{"formula": "ordered Ba0.5Sr0.5Co2P4", "sg": "P4/mmm", "case": "+2% (001) biaxial strain", "xc": "optB86b-vdW", "density of states within about 0.4 eV of the Fermi energy [states/eV per atom]": 0.571, "mean biaxial stress (tension positive) [GPa]": 3.875}
{"formula": "NaO", "sg": "P63/mmc", "xc": "GLLB-SC", "remark": "doubtful", "hole eff. mass (directional harmonic avg.) [m0]": 3.397}
{"formula": "Sr3Cd4Si2", "sg": "C2/m", "xc": "r²SCAN", "ρ [g/cc]": 5.146, "mean nearest-neighbor separation [Å]": 2.905, "lattice parameter a [Å]": 11.98, "b [Å]": 4.635, "length of lattice vector c [Å]": 9.325, "β (conventional cell) [°]": 106.7}
{"formula": "LiTiCoSn", "sg": "F-43m", "xc": "r²SCAN", "cell volume per atom [Å3/atom]": 14}
{"formula": "zinc-blende AlAs", "sg": "F-43m", "xc": "MACE-MPA-0 (machine-learned potential)", "cell volume per atom [Å3/atom]": 23, "expt.": "volume = 22.67 Å³/atom (diffraction)"}
{"formula": "Y2C3N6", "sg": "R-3c", "case": "under biaxial strain of +3.6% in the (0001) plane, other dimensions fixed", "xc": "MS-PBEl", "calculated min. direct gap [eV]": 4.372}
{"formula": "Mo6SnGa", "sg": "P4/mmm", "xc": "r²SCAN", "ΔHf [eV/atom]": 0.2}
{"formula": "AlB2-type CrB2", "sg": "P6/mmm", "case": "-1.5% (0001) biaxial strain", "xc": "BEEF-vdW", "density of states within about 0.2 eV of the Fermi energy [states/eV per atom]": 0.656, "average vF [10⁵ m/s]": 3.203, "spin polarization near EF [%]": 35.35, "largest on-site spin moment [μB]": 1.114, "spin-orbit-induced magnetic anisotropy energy (positive for an easy axis) [meV/atom]": 0.024, "uniaxial magnetocrystalline anisotropy constant Ku (positive for easy axis) [MJ/m³]": 0.509, "expt.": "unstrained CrB2 (hexagonal C32 (AlB2-type), P6/mmm): ordered moment = 0.5 μB (single crystal, for Cr, neutron scattering)"}
{"formula": "Nb3CoFe2", "sg": "P4/mmm", "xc": "PBEsol+SOC", "net magnetic moment μ [μB/atom]": 0.6}
{"formula": "La4Ti3O12", "sg": "R-3", "xc": "r²SCAN", "remark": "doubtful", "hole eff. mass (directional harmonic avg.) [m0]": 1.363}
{"formula": "ordered YSc0.5Ga0.5N2", "sg": "C2/m", "xc": "LDA", "effective mass of electrons [m0]": 0.26}
{"formula": "fcc Ag", "case": "+1.5% (111) biaxial strain", "xc": "r²SCAN", "density of states within about 0.2 eV of the Fermi energy [states/eV per atom]": 0.260, "average vF [10⁵ m/s]": 14.67}
{"formula": "Zr2Nb3CrN6", "sg": "P3m1", "case": "ferromagnetically ordered", "xc": "HSE06", "density of states within about 0.4 eV of the Fermi energy [states/eV per atom]": 0.296, "spin polarization near EF [%]": -11.24, "largest on-site spin moment [μB]": 2.418}
{"formula": "ordered Hf0.5Ti0.5TaSeTe3", "sg": "P1", "xc": "LDA", "calculated bandgap energy [eV]": 0.0}
{"formula": "PbGeGa2F10", "sg": "C2", "xc": "PBEsol+D3(BJ)", "effective mass of electrons [m0]": 0.62}
{"formula": "MnSnGe", "sg": "I4mm", "case": "AFM ↑↓↑↓", "xc": "r²SCAN", "remark": "doubtful", "density of states within about 0.4 eV of the Fermi energy [states/eV per atom]": 0.481, "energy relative to the ferromagnetically initialized state [meV per Mn atom]": 11.48}
{"formula": "BaMgAg2Ta2O8", "sg": "P-3", "xc": "N12", "bulk elastic modulus [GPa]": 84}
{"formula": "YScN2", "sg": "C2/m", "xc": "r²SCAN", "cell volume per atom [Å3/atom]": 13}
{"formula": "Cs3Li3As2", "sg": "R-3m", "xc": "MACE-MPA-0 (machine-learned potential)", "Hill shear modulus [GPa]": 6.57, "Young's modulus (Voigt–Reuss–Hill average) [GPa]": 17.19, "C11 [GPa]": 23.23, "C12 [GPa]": 7.99, "C13 [GPa]": 11.93, "C33 [GPa]": 26.20}
{"formula": "CuPt-ordered Ga2PAs", "sg": "R3m", "case": "at 0.5 GPa", "xc": "GFN1-xTB (tight binding)", "remark": "without LO-TO splitting", "highest Γ-point phonon frequency [1/cm]": 307}
{"formula": "C12H11Cl3CoN6", "sg": "P-1", "case": "at p = 2 GPa", "xc": "PBEsol+SOC", "largest on-site spin moment [μB]": 2.390, "highest atom-resolved orbital moment mL in absolute value [μB]": 0.167}
{"formula": "La2SnBr2", "sg": "R-3m", "case": "+2% (0001) biaxial strain", "xc": "HSE06+D3", "strain perpendicular to the (0001) plane [%]": -1.836}
{"formula": "C24H15PF6O8S8", "sg": "P-1", "xc": "rVV10", "remark": "doubtful: the gap is so narrow that the bands may be crossed or inverted", "calculated min. direct gap [eV]": 0.073}
{"formula": "Ba2ScAuO6", "sg": "Fm-3m", "xc": "PBEsol", "cell volume per atom [Å3/atom]": 14}